Computed values

At the r2SCAN meta-GGA level, S substituting for Te in K2Na2SeTe (P4mm) (1 in 8) shows an a of 4.866 angstrom, a c of 7.940 angstrom, a ⟨d<sub>NN</sub>⟩ (dopant site, 9-fold coordination) of 3.214 angstrom and a ΔV/V (per-atom volumes) of -1.774 %.
According to r2SCAN meta-GGA, Na replacing Ge (Na<sub>Ge</sub>) in orthorhombic Cu<sub>2</sub>GeS<sub>3</sub> (Imm2, no. 44) (substituted fraction x = 1/5) has an a of 3.751 angstrom, a cell length b of 11.18 angstrom, a c of 5.332 angstrom, a ⟨d<sub>NN</sub>⟩ (dopant site, 4-fold coordination) of 2.590 angstrom and a ΔV/V (per-atom volumes) of 1.823 %.
At the r2SCAN meta-GGA level, Ge replacing Si (Ge<sub>Si</sub>) in tetragonal Si<sub>2</sub>Y (substituted fraction x = 1/20) shows an a of 3.980 angstrom, a c of 14.62 angstrom, a ⟨d<sub>NN</sub>⟩ (dopant site, 3-fold coordination) of 2.443 angstrom and a ΔV/V (per-atom volumes) of 0.655 %.
At the r2SCAN meta-GGA level, rhombohedral Cu<sub>3</sub>Pt<sub>4</sub> (R3, no. 146) shows an a of 7.131 angstrom and a c of 6.598 angstrom.
At the r2SCAN meta-GGA level, tetragonal AgCu<sub>2</sub>Pd<sub>3</sub> (P4/mmm, no. 123) shows an a of 2.955 angstrom and a c of 9.754 angstrom.
At the r2SCAN meta-GGA level, Pb substituting for Sb in Ag5SbS4 (Cmc21) (1 in 4) shows an a of 7.784 angstrom, a cell length b of 12.52 angstrom, a c of 8.710 angstrom, a ⟨d<sub>NN</sub>⟩ (dopant site, 3-fold coordination) of 2.686 angstrom and a ΔV/V (per-atom volumes) of -0.128 %.
According to r2SCAN meta-GGA, triclinic Ag<sub>2</sub>AlSe<sub>4</sub>Te (P1, no. 1) has an a of 5.880 angstrom, a cell length b of 6.470 angstrom and a c of 6.734 angstrom.
According to r2SCAN+D3(BJ), orthorhombic BaH<sub>4</sub>O<sub>4</sub>P<sub>2</sub> (Ccce, no. 68) has an a of 6.265 angstrom, a cell length b of 15.04 angstrom and a c of 6.135 angstrom. When BaH4O4P2 (Ccce) is measured, a = 6.239, b = 15.584, c = 6.173 Å (296 K, diffraction, on the paper's own axes).